Calculated properties

Ba5Bi2O2(011) surface [Pnma]
functional: DFT-r2SCAN
surface energy: 0.50 J/m²

Zr4BN2 [Cmcm]
functional: DFT-r2SCAN
adsorption energy of H by r2SCAN: -1.435 eV

Cd4ZnO5 [R3m]
functional: HSEsol
computed least direct gap: 0.99 eV
computed band gap with spin-orbit coupling: 0.97 eV
density: 6.63 g/cm³
energy above competing phases: 90 meV/atom
experiment: Cd0.8Zn0.2O (alloy, Fm-3m): optical gap = 2.52 eV (film, Optical gap)

CuAu-I-type Ga2SbAs
functional: G0W0 with spin-orbit coupling
computed band gap: 0.51 eV
experiment: GaAs0.5Sb0.5 (alloy, F-43m): band gap = 0.81 eV

BaPtGe3(100) surface [I4mm]
functional: RPBE
adsorption energy of O by RPBE: -0.68 eV
adsorption energy of CO by RPBE: -0.80 eV
adsorption energy of O less that of CO by RPBE: 0.13 eV

Pb7CdTi8O24 [P4mm]
functional: B3LYP
density: 6.83 g/cm³
energy above competing phases: 20 meV/atom

InTaF6 [Fm-3m]
functional: DFT-HSE06
computed least direct gap: 4.69 eV

Ag2CdGeTe2S2 [C2]
functional: DFT-HSE06
complexity factor of the holes in HSE06: 1.1
hole mass in HSE06, in the lightest direction: 0.38 mₑ
hole mass in HSE06, in the heaviest direction: 0.99 mₑ
least vertical distance from the holes' band to the next, near its edge, in HSE06: 0.12 eV
assured complexity factor of the holes in HSE06: 1.1
assured density-of-states mass of the holes in HSE06: 0.60 mₑ

ThHfZr2C4 [R3m], neutral missing carbon atom (VC)
functional: DFT-r2SCAN
change of the net moment by a vacancy: 1 μB

ZrCuSn [Pnma], (013) surface
functional: r2SCAN+rVV10
surface energy: 1.75 J/m²

CoNiAs2 [P-3m1]
functional: DFT-PBEsol
density: 8.21 g/cm³
energy above competing phases: 41 meV/atom
states at Fermi level: 0.63 per eV per atom

PbZr15O32 [P1]
functional: DFT-r2SCAN
computed band gap: 2.84 eV

Sr5Bi3 [P63/mcm]
functional: DFT-r2SCAN
formation energy: -1.09 eV per atom

Mg2Ni4C [Fd-3m]
functional: DFT-r2SCAN
shear modulus: 33 GPa
Young's modulus: 92 GPa

NaNbS6 [Cc]
functional: DFT-r2SCAN
density: 2.96 g/cm³
energy above competing phases: -12 meV/atom
cohesive energy: 3.91 eV/atom

Ti2VC3 [Immm]
functional: DFT-r2SCAN
density: 5.22 g/cm³
energy above competing phases: 22 meV/atom
cohesive energy: 6.98 eV/atom
states at Fermi level: 0.34 per eV per atom